DFT results

Crystal & Symmetry & System & Theory & Remark & Result & expt. \\
\hline
CoNiSi2 & Pmc21 & (010) surface, 23.0 Å film & r²SCAN & - & work function 4.2 eV & - \\
wurtzite InN (11$\bar{2}$0) surface & No. 186 & 8.8 Å thick film & RPBE & doubtful: it includes the strain energy of another functional's geometry & E$_{surf}$ 1.1 J m⁻² & - \\
B$_{3}$N$_{2}$As (100) surface & No. 12 & 5.4 Å thick film & LDA & doubtful: it includes the strain energy of another functional's geometry & E$_{surf}$ 0.4 J m⁻² & - \\
ordered In$_{0.5}$Al$_{0.5}$N (110) surface & No. 122 & 9.9 Å thick film & LDA & - & E$_{surf}$ 2.1 J m⁻² & - \\
In2TeSe & P63mc & sheet, 2 layers & MACE-MPA-0+D3(BJ) (machine-learned potential) & - & cleaving energy 0.3 J m⁻² & - \\
Zr$_{3}$CN$_{2}$ (10$\bar{1}$0) surface & No. 164 & 11.3 Å thick film & LDA & doubtful: it includes the strain energy of another functional's geometry & E$_{surf}$ 3.2 J m⁻² & - \\
YAuSn & No. 186 & Vac$_{\mathrm{Sn}}^{0}$, 36-site supercell & PBEsol & - & D(E) averaged from about 0.4 eV below to about 0.4 eV above E$_{F}$ 0.336 states/eV per atom & - \\
PtNi & No. 12 & - & PBEsol & - & total magnetic moment per atom 0.5 μB/atom & Ni0.5Pt0.5 (alloy, Fm-3m): saturation moment per atom 0.22 μB (average moment per atom) \\
ZrCd$_{2}$ (110) surface & No. 139 & 8.8 Å thick film & PBEsol & - & mean NN distance 2.994 Å; height difference between the highest and lowest nuclei in the film 6.651 Å; minimum atomic pair distance r$_{min}$ 2.973 Å & - \\
ordered Mg$_{0.5}$Zn$_{0.5}$Se (10$\bar{1}$0) surface & No. 186 & 10.6 Å thick film & PBEsol & - & calculated band gap E$_{g}$ 1.4 eV & - \\
MoPt & No. 51 & - & MEAM (force field) & - & volume 15 Å³ per atom & - \\
YCdInO$_{4}$ & No. 160 & Vac$_{\mathrm{In}}^{0}$, 28-site supercell & LDA & - & maximum local spin moment 0.430 μB & - \\
InGaPSb & P3m1 & (11-20) surface, 8.4 Å film & PBEsol & - & valence band maximum below the vacuum level 5.0 eV & - \\
HfZr$_{2}$CN$_{2}$ & No. 164 & - & PET-OMat-S (machine-learned potential) & - & c$_{44}$ 159.8 GPa; ν$_{VRH}$ 0.233; aggregate compressional wave velocity V$_{P}$ 6.886 km/s; shear sound speed (polycrystalline) 4.060 km/s; Θ$_{D}$ (elastic) 579.8 K & - \\
TiO$_{2}$ (001) surface & No. 62 & 4.5 Å thick film & TPSS & - & CBM depth below vacuum 4.0 eV & TiO2 (rutile, P42/mnm): electron affinity 3.9 eV (approximate) \\
MoP (11$\bar{2}$0) surface & No. 187 & 4.8 Å thick film & PET-OMat-S (machine-learned potential) & - & E$_{surf}$ 2.2 J m⁻² & - \\
TiPdSi$_{2}$ & No. 11 & - & PBEsol & - & volume 15 Å³ per atom & - \\
wurtzite AlAs & P63mc & (10-10) surface, 6.9 Å film & RPBE & doubtful: it includes the strain energy of another functional's geometry & E$_{surf}$ 0.5 J m⁻² & - \\
cubic Ag$_{2}$O (111) surface & - & 10.9 Å thick film & PBE+D3(BJ) & - & calculated band gap E$_{g}$ 0.4 eV & bulk Ag2O (Pn-3m): band gap 1.2 eV (300 K) \\
Ga$_{2}$AlN$_{3}$ & No. 156 & C$_{\mathrm{N}}$ (next to 3 Al and 1 Ga), sublattice concentration 1/12 & PBE+D3 & doubtful: the moment doesn't fit the electron count, so bands are partly filled on this k-mesh & net spin magnetic moment per cell 0.548 μB; maximum local spin moment 0.100 μB & - \\
K & - & (001)-oriented film, ca. 8 Å thick, outermost potassium exchanged for lithium & PBEsol & - & work function 2.8 eV & - \\
Pb2HfTiO6 & P4mm & In substituting for Pb, 1 in 6 & r²SCAN & - & net spin magnetic moment per cell 1 μB; maximum local spin moment 0.170 μB & - \\
ordered SnS$_{1.5}$Se$_{0.5}$ & - & atomically thin sheet & LDA & doubtful: it includes the strain energy of another functional's geometry & heat of formation -0.4 eV/atom & - \\
Mg2CdZnO4 & P3m1 & neutral Cd vacancy, 32-atom cell, from the pure elements & r²SCAN & doubtful: it includes the strain energy of another functional's geometry & formation enthalpy 5.1 eV & - \\
RbGaF$_{4}$ (100) surface & No. 119 & 3.7 Å thick film & HSE06@PBE & - & CBM depth below vacuum 2.7 eV & - \\
tetragonal ZrO$_{2}$ (100) surface & - & 7.2 Å thick film & PBEsol & - & CBM depth below vacuum 2.5 eV & ZrO2 (phase not stated): electron affinity 2.5 eV \\
Pb2GeSi & Pmm2 & - & LDA & - & cell length a 3.873 Å; b lattice parameter 4.474 Å; lattice parameter c 6.760 Å; ρ$_{calc}$ 7.302 g/cm³; mean NN distance 2.542 Å; average bond length from Pb to its 4 closest atoms 2.869 Å & - \\
Cs$_{2}$CaHgF$_{6}$ & No. 225 & - & PW91 & - & heat of formation -3.0 eV/atom & - \\
Bi$_{2}$Te$_{2}$S & No. 160 & atomically thin sheet, 1-layer-thick film & PBE+D3(BJ) & - & cleaving energy 0.5 J m⁻² & - \\
ordered Zr$_{0.5}$Ti$_{0.5}$Si & No. 31 & Ge$_{\mathrm{Si}}$ (next to 2 Si, 4 Ti and 3 Zr), x_Ge = 25% & PBEsol & - & D(E) averaged from about 0.4 eV below to about 0.4 eV above E$_{F}$ 0.368 states/eV per atom & - \\
rock-salt LuBi (001) surface & No. 225 & 6.2 Å thick film & PBE & - & E$_{surf}$ 0.4 J m⁻² & - \\
Ga$_{6}$TeSe$_{5}$ & No. 8 & atomically thin sheet, 1-layer-thick film & r2SCAN+D3(BJ) & - & heat of formation -0.6 eV/atom & - \\